LDA predicts that GeSiCSn (Cc, no. 9) has a lowest zone-center optical phonon frequency (negative if imaginary) of 101.5 cm⁻¹. PBEsol gives TiMoSi<sub>2</sub> (Pmm2, no. 25) a formation energy per atom of -0.47 eV per atom. HSE06+D3(BJ) predicts that vanadium disulfide (R-3m, no. 166) ((0001) in-plane biaxial strain of -1.6%) has a lowest zone-center optical phonon frequency (negative if imaginary) of 268.4 cm⁻¹. PBEsol gives MgY<sub>2</sub>HfO<sub>6</sub> (R3, no. 146) a formation energy per atom of -3.41 eV per atom. PBEsol predicts that SrNi<sub>2</sub>Si<sub>2</sub> (I4/mmm, no. 139) has a stiffness matrix element C33 of 109.7 GPa, a stiffness matrix element C44 of 65.70 GPa, a VRH Poisson's ratio of 0.249, a speed of sound (longitudinal, polycrystalline) of 5.507 km s⁻¹, a polycrystalline shear wave velocity of 3.183 km s⁻¹ and a Debye temperature from elastic constants of 416.3 K. r2SCAN predicts that Ga3AlP2As2 (Fmm2) has a largest Ga–ligand distance in the first coordination shell of 2.437 Å. PBEsol predicts that Na2InSbI3Br3 (P1) (remark: doubtful) has a direction-averaged optical dielectric constant of 5.923 and a mean long-wavelength refractive index of 2.434. LDA gives iron diantimonide (I4/mcm, no. 140) (in the FeBi<sub>2</sub> lattice) a calculated E<sub>gap</sub> of 0.00 eV. Measurements on unstrained FeSb2 (marcasite, orthorhombic Pnnm) find a band gap of 0.03 eV (single crystal, four-probe resistivity). r2SCAN gives CuAgB2S4 (I-4) (+2.4% biaxial strain in the (100) plane) a lowest zone-center optical phonon frequency (negative if imaginary) of 63.73 cm⁻¹. r2SCAN predicts that Au<sub>7</sub>Cu (Fm-3m, no. 225) has a crystallographic density D<sub>x</sub> of 17.71 g/cm3, an average nearest-neighbor distance of 2.881 Å, a unit-cell parameter a of 8.147 Å and a mean bond length between the Au site and its 12 nearest neighbours of 2.881 Å. WC predicts that ScGaAlN<sub>3</sub> (Imm2, no. 44) has an average electron effective mass of 0.48 m₀. r2SCAN+SOC predicts that PdAlTe4 (C2/m) has a near-Fermi-level density of states (DOS, window half-width ≈ 0.2 eV) of 0.419 states/eV per atom. PBEsol predicts that Hf<sub>3</sub>Fe<sub>2</sub>Ni (P4/mmm, no. 123) has a near-Fermi-level density of states (DOS, window half-width ≈ 0.2 eV) of 0.781 states/eV per atom, a Hill shear modulus of 65.09 GPa, an E<sub>Hill</sub> of 174.1 GPa, a stiffness matrix element C11 of 291.2 GPa, a stiffness matrix element C12 of 113.0 GPa and a stiffness matrix element C13 of 135.1 GPa. MACE-MPA-0 (machine-learned potential) gives ReIr<sub>5</sub> (Cmmm, no. 65) a V/N of 14.5 A^3/atom. TM gives ZnMnSn (P4/nmm, no. 129) (remark: not the ground state; doubtful: it includes the strain energy of another functional's geometry) a formation energy per atom of -0.03 eV per atom. PBEsol gives Cs<sub>3</sub>RbSb<sub>2</sub>F<sub>10</sub> (Amm2, no. 38) a V/N of 20.8 A^3/atom.